DFT results

When InSbSTe2 [R3m] is calculated with PBE+D3(BJ), the enthalpy of formation is -0.22 eV/atom.

When Ba2Mn2Sb2O [P6_3/mmc] (uniaxially strained by -1.5% along [0001]) is calculated with GGA-PBE, the avg. transverse strain ε_T is 0.325 %.

We ran r2SCAN+rVV10 on TaWTe4 [P-6m2] (remark: doubtful: it includes the strain energy of another functional's geometry) and found that its enthalpy of formation is -0.22 eV/atom.

When Sr2Sn2O5Te [I422] (at 2 GPa) is calculated with GGA-PBEsol, the mass per unit volume is 6.383 g/cm3.

When CuVP2O8 [P2_1/m] is calculated with PBE+U, the enthalpy of formation is -2.33 eV/atom.

We ran SevenNet-0 (machine-learned potential) on NbWO5 [Amm2] (-1.2% biaxial strain in the (001) plane) and found that its E(ε) − E(0) is 5.326 meV atom⁻¹ and its avg. in-plane stress (+ = tension) is -5.038 GPa.

When Fe6PtNi [P4/mmm] is calculated with PET-OMat-S (machine-learned potential) (remark: doubtful: it relaxed to a cell whose proportions differ from the given one's by over 8%), the mean atomic volume is 12.3 Å^3/atom.

Measurements on CaO (Fm-3m) find a volume of 13.91 Å³/atom (diffraction). We ran GGA-PBE on CaO and found that its mean atomic volume is 14.1 Å^3/atom.

When In2Ga3AlP6 [Cm] (uniaxially strained by +3% along [010]) is calculated with PBE0@PBE, the calculated electronic band gap is 2.44 eV.

When CdSn2SSe2 [P3m1] (using the PbSn2SSe2 cell parameters) is calculated with GGA-PBEsol (remark: doubtful: a control may not isolate what it is meant to, or may not be quite as described), the c11 is 50.83 GPa, the c12 is 32.66 GPa, the c13 is 5.16 GPa, the c33 is 9.97 GPa and the c44 is -9.79 GPa.

We ran GGA-PBEsol on NaLiS2 [P3m1] (remark: without LO-TO splitting) and found that its highest phonon wavenumber at q = 0 (without LO–TO splitting) is 457 cm⁻¹.

We ran PET-OMat-S (machine-learned potential) on GeSiO4 [P1] (ordered, space group C2, 75% unlike pairs) and found that its energy per atom referenced to the P21 atomic arrangement is -1.604 meV atom⁻¹.